Simulation summary

lonsdaleite (C) in P63/mmc / DFT-LDA (remark: without LO-TO splitting) / highest Γ-point phonon frequency: 1350 cm-1 [experiment: C (diamond, Fd-3m): highest zone-centre phonon = 1333 cm⁻¹ (single crystal, confocal micro-Raman)]
SiGe in Pmna / MS2 (remark: without LO-TO splitting) / highest Γ-point phonon frequency: 513 cm-1 [experiment: Si0.5Ge0.5 (diamond-type random alloy, Fd-3m): highest zone-centre phonon = 490 cm⁻¹ (film, 300 K, Raman scattering)]
NbSiC₂ in P6₃mc / DFT (PBEsol) (remark: without LO-TO splitting) / highest Γ-point phonon frequency: 706 cm-1
SrPd₅ in P6/mmm / DFT (PBE) (remark: without LO-TO splitting) / highest Γ-point phonon frequency: 236 cm-1
NiNb₂Se₆ in P4₂/mnm / PET-OMat-S (machine-learned potential) (remark: without LO-TO splitting) / highest Γ-point phonon frequency: 286 cm-1
Ge₃Si in C2/m, +0.8% equibiaxial strain in (100) / DFT (PBEsol) (remark: without LO-TO splitting) / highest Γ-point phonon frequency: 442 cm-1
Sc₂O₂Se in I4/mmm / MACE-MPA-0 (machine-learned potential) (remark: without LO-TO splitting) / highest Γ-point phonon frequency: 533 cm-1
BeNi in Pm3̄m / RPBE (remark: without LO-TO splitting) / highest Γ-point phonon frequency: 472 cm-1
tetragonal BaTiO3 in P4mm, +0.5% uniaxial strain along [001] / DFT (PBE) (remark: without LO-TO splitting) / highest Γ-point phonon frequency: 565 cm-1 [experiment: unstrained BaTiO3 (P4mm): highest zone-centre phonon = 515 cm⁻¹ (single crystal, Raman)]
Mg₂PdZn in P4/mmm, -2% uniaxial strain parallel to [110] / DFT (PBE) (remark: without LO-TO splitting) / highest Γ-point phonon frequency: 287 cm-1
Ge5Si in Imm2, -3% uniaxial strain along [100], other dimensions held / Tersoff (force field) (remark: without LO-TO splitting) / highest Γ-point phonon frequency: 444 cm-1
Au₂NiAg in F4̄3m / DFT (PBEsol) (remark: without LO-TO splitting) / highest Γ-point phonon frequency: 181 cm-1
Sb₂WO₆ in Aea2 / PET-OMAD-S (machine-learned potential) (remark: without LO-TO splitting) / highest Γ-point phonon frequency: 982 cm-1 [experiment: Sb2WO6 (P-1): highest zone-centre phonon = 884 cm⁻¹ (nanostructure, 295 K, Raman)]
In₂AlSbAs₂ in Imm2, keeping the In₂GaSbAs₂ lattice / DFT (PBEsol) (remark: without LO-TO splitting) / highest Γ-point phonon frequency: 337 cm-1
GaAlP2 in R3m, +4.5% biaxial strain in the (0001) plane / DFT (PBEsol) (remark: without LO-TO splitting) / highest Γ-point phonon frequency: 417 cm-1
AgCuHgI₄ in P222 / GFN1-xTB (tight binding) (remark: without LO-TO splitting) / highest Γ-point phonon frequency: 177 cm-1